Calculated properties

- L10 VPt: PET-OMAD-S (machine-learned potential) V/N 13.8 Å^3/atom; vs experiment: volume = 14.08 Å³/atom (diffraction)
- CuNi2AuN [P4/mmm]: r²SCAN+rVV10 V/N 11.1 Å^3/atom
- Mo$_3$In [Pm$\bar{3}$n]: PBEsol enthalpy of formation 0.14 eV atom⁻¹
- Li$_5$AgSb$_2$O$_8$ [P$\bar{4}$]: MACE-MPA-0 (machine-learned potential) enthalpy of formation -1.62 eV atom⁻¹
- ZrTiSi2O8 [Immm]: PBEsol Θ$_D$ (elastic) 842.8 K
- CsTaOI3Br [P1]: SevenNet-l3i5+D3(BJ) (machine-learned potential) enthalpy of formation -1.54 eV atom⁻¹
- PtSi$_2$ [Pnnm]: LAK N(E) within ~0.2 eV of E$_F$ 0.301 states/eV per atom
- cubic Cs$_2$NaAlF$_6$, +1% biaxial strain in the (001) plane: PET-OMat-S (machine-learned potential) (remark: without LO-TO splitting) highest optical phonon frequency at Γ 496 cm-1
- ZrInZn$_2$ [P4/mmm]: PET-OMAD-S (machine-learned potential) (remark: without LO-TO splitting) highest optical phonon frequency at Γ 219 cm-1
- Ga2TeSe [P-6m2], +1.2% uniaxial strain along [11-20]: r²SCAN+D3(BJ) calculated smallest direct gap 0.528 eV; vs experiment: GaTe0.5Se0.5 (alloy, monoclinic, C2/m): band gap = 1.8 eV (nanostructure, photoluminescence)
- TiCoGe [P6$_3$/mmc]: HISS (remark: doubtful: a missing or small moment may come from starting with too little spin, or none; without LO-TO splitting) highest optical phonon frequency at Γ 381 cm-1
- Li$_3$Ti$_3$Ir$_3$SnSi$_2$ [Imm2], +2.25% biaxial strain in the (100) plane: PBEsol E$_{strained}$ − E$_{unstrained}$ 14.26 meV atom⁻¹, mean in-plane stress σ$_∥$ (positive = tensile) 7.050 GPa
- CaGeO3 [Cmcm]: PET-MAD-S 1.6 (machine-learned potential) V/N 10.4 Å^3/atom; vs experiment: CaGeO3 (Pnma): volume = 10.32 Å³/atom (diffraction)
- BaAg$_2$Sn$_3$ [P6/mmm]: r2SCAN (remark: doubtful) N(E) within ~0.2 eV of E$_F$ 0.399 states/eV per atom
- MgHgS$_2$ [P3m1], +1.5% uniaxial strain along [1-100]: r2SCAN (remark: without LO-TO splitting) highest optical phonon frequency at Γ 358 cm-1
- TiAs (titanium arsenide) [P$\bar{6}$m2]: HISS lowest optical phonon frequency at Γ (imaginary shown as negative) 223.9 cm-1